First-principles data

Hf1 O6 Ru1 Sr2 in I4/m, no. 87, +2% biaxial strain in the (100) plane
functional: PBE
average DOS within approximately ±0.2 eV of the Fermi level: 0.290 states/eV per atom
near-E<sub>F</sub> spin polarization: -99.17 %
maximum local spin moment: 1.403 μ_B
energy relative to the unstrained structure: 9.278 meV atom⁻¹
average in-plane normal stress (+ tensile, − compressive): 5.633 GPa

LaSnAlTiO<sub>6</sub> in F-43m, [001] axis strained uniaxially by -1.2%
functional: PBEsol
D<sub>calc</sub>: 6.314 g cm⁻³
mean NN distance: 2.056 angstrom
shortest Sn–neighbor distance in the first coordination shell: 2.704 angstrom
longest Sn–neighbour distance in the first coordination sphere: 2.725 angstrom
⟨ε<sub>⊥</sub>⟩: 0.366 %

Mo<sub>4</sub>GaSe<sub>8</sub> in F-43m
functional: PBEsol
maximum local spin moment: 0.167 μ_B

TaMoN<sub>2</sub> in P4/mmm
functional: PET-OMat-S (machine-learned potential)
G<sub>VRH</sub>: 83.52 GPa
Hill-averaged Young's modulus: 230.8 GPa
C<sub>11</sub>: 428.1 GPa
C<sub>12</sub>: 362.1 GPa
C<sub>13</sub>: 183.7 GPa
C<sub>33</sub>: 614.9 GPa

MgZn<sub>7</sub>Te<sub>8</sub> in Pm
functional: PBEsol
shortest Mg–neighbor distance in the first coordination shell: 2.727 angstrom
longest Mg–neighbour distance in the first coordination sphere: 2.764 angstrom

CuIn<sub>2</sub>SnO<sub>6</sub> in P-6m2, biaxially strained by -1% in the (0001) plane
functional: r2SCAN
atomic volume: 12.4 Å³/atom

Ti<sub>5</sub>Nb<sub>2</sub>N<sub>7</sub> in C2/m, C2/m configuration, 33% heteroatomic pairs
functional: LDA
formation enthalpy: -2.19 eV atom⁻¹

TiCo<sub>6</sub>Ge<sub>6</sub> in P6/mmm, biaxially strained by +2% in the (11-20) plane
functional: PBE
average DOS within approximately ±0.4 eV of the Fermi level: 0.843 states/eV per atom
energy relative to the unstrained structure: 11.93 meV atom⁻¹
average in-plane normal stress (+ tensile, − compressive): 6.533 GPa

InB2N3 in Cmc21, +0.75% biaxial strain in the (100) plane
functional: PET-OMAD-S (machine-learned potential)
atomic volume: 8.4 Å³/atom

SnPbSSe, two-dimensional (2D) nanosheet
functional: PBE
conduction-band effective mass: 0.13 m0

TiMoS<sub>2</sub>Se<sub>2</sub>, two-dimensional (2D) nanosheet
functional: PBEsol+SOC
computed energy band gap: 0.00 eV

Ga<sub>2</sub>AlN<sub>3</sub> in P6<sub>3</sub>mc
functional: PBEsol+D3(BJ)
atomic volume: 10.9 Å³/atom

Mn<sub>4</sub>AuZn<sub>3</sub> in P4/mmm, [100] axis strained uniaxially by +0.5%
functional: PBE
magnetic moment per atom: 1.74 Bohr magnetons per atom

AgCuS in Cmcm, -1.2% uniaxial strain along [100]
functional: HSEsol
computed minimum vertical band gap: 0.910 eV
measured: unstrained AgCuS (room-temperature orthorhombic (beta), Cmc21): band gap = 0.9 eV (optical diffuse reflectance)

NbPF in Cmmm
functional: LDA
average DOS within approximately ±0.2 eV of the Fermi level: 0.459 states/eV per atom

PtAgCu2 in R-3m
functional: PET-OMat-S (machine-learned potential)
C<sub>44</sub>: 38.98 GPa
VRH Poisson's ratio: 0.349
isotropic aggregate V<sub>P</sub>: 4.173 km s⁻¹
transverse elastic wave velocity in the polycrystal: 2.010 km s⁻¹
Debye temperature from elastic constants: 276.7 K

SnGeSe<sub>2</sub> in R-3m, biaxially strained by +3% in the (11-20) plane
functional: PBE
atomic volume: 26.1 Å³/atom

Be<sub>3</sub>MgO<sub>4</sub> in I-42m, biaxially strained by -1.5% in the (100) plane
functional: PBE0
computed energy band gap: 8.55 eV

InBe4Au3 in R3
functional: r2SCAN
D<sub>calc</sub>: 11.34 g cm⁻³
mean NN distance: 2.429 angstrom
a: 6.646 angstrom
unit-cell parameter c: 8.516 angstrom
mean distance d<sub>avg</sub> of the 13 nearest atoms from the In site: 2.772 angstrom

carbon (C), two-dimensional (2D) nanosheet, in-plane ε<sub>xx</sub> = ε<sub>yy</sub> = +1.2%
functional: LCBOP (force field)
lowest zone-center optical phonon frequency (negative if imaginary): 827.5 cm^-1

AlBN<sub>2</sub> in Imm2, [010] axis strained uniaxially by +1.6%
functional: HSE06
computed energy band gap: 3.57 eV

Ge2N2O in Cmc21
functional: MACE-MPA-0 (machine-learned potential)
atomic volume: 14.2 Å³/atom
measured: volume = 13.68 Å³/atom (diffraction)

SiGeN<sub>2</sub>F<sub>2</sub> in Cmmm
functional: PBE+D3(BJ)
a: 5.856 angstrom
b lattice parameter: 7.400 angstrom
unit-cell parameter c: 2.834 angstrom
D<sub>calc</sub>: 4.509 g cm⁻³
mean NN distance: 1.875 angstrom
longest N–neighbour distance in the first coordination sphere: 1.813 angstrom

InB<sub>3</sub>N<sub>2</sub>P<sub>2</sub> in P3m1
functional: LDA
remark: doubtful: it includes the strain energy of another functional's geometry
formation enthalpy: 0.34 eV atom⁻¹

BaSbCl in Cc, [010] axis strained uniaxially by +1.5%
functional: PBE
atomic volume: 38.4 Å³/atom

Sc<sub>2</sub>InGaO<sub>6</sub> in R3
functional: r2SCAN
a: 5.301 angstrom
unit-cell parameter c: 14.20 angstrom
D<sub>calc</sub>: 5.339 g cm⁻³
mean NN distance: 2.028 angstrom
shortest O–neighbor distance in the first coordination shell: 1.966 angstrom
longest O–neighbour distance in the first coordination sphere: 2.290 angstrom

MnPd in P4/mmm
functional: LAK
remark: doubtful: it relaxed to a cell whose proportions differ from the given one's by over 8%
average DOS within approximately ±0.4 eV of the Fermi level: 0.318 states/eV per atom
maximum local spin moment: 4.233 μ_B
measured: MnPd (CuAuI type, P4/mmm): ordered moment = 4.4 μB (for Mn, 298 K, neutron diffraction)

KLaRuO<sub>4</sub> in I4mm, biaxially strained by +3% in the (001) plane
functional: revPBE
Fermi-level density of states: 0.823 states/eV per atom
energy relative to the unstrained structure: 18.52 meV atom⁻¹
average in-plane normal stress (+ tensile, − compressive): 6.188 GPa

Ag<sub>5</sub>CuSn<sub>2</sub> in Pm, biaxially strained by +2.4% in the (001) plane
functional: r2SCAN
longest Ag–neighbour distance in the first coordination sphere: 3.096 angstrom
lattice strain perpendicular to the (001) planes: -3.037 %

β-titanium tribromide in P6<sub>3</sub>/mcm, biaxially strained by +3.6% in the (0001) plane
functional: LDA
magnetic moment per atom: 0.04 Bohr magnetons per atom

NbOBrI, two-dimensional (2D) nanosheet, in-plane ε<sub>xx</sub> = ε<sub>yy</sub> = -1.5%
functional: SCAN
conduction band minimum below the vacuum level: 4.51 eV

WMoS<sub>2</sub>Se<sub>2</sub> in P-6m2, biaxially strained by +1.2% in the (0001) plane
functional: GFN1-xTB (tight binding)
remark: doubtful: it relaxed to a cell whose proportions differ from the given one's by over 8%; without LO-TO splitting
top zone-centre optical mode: 391 cm^-1